Within PBE, rocksaline MoMgN$_{2}$ (ε$_{biax}$ = -2% in the (0001) plane) is found to have a volume per atom of 9.6 A^3/atom. In the lab, unstrained MoMgN2 (P63/mmc) shows a volume of 9.68 Å³/atom (298 K, diffraction). KCuTe (P4/nmm) was studied in PBEsol, where its calculated min. direct gap equals 0.707 eV.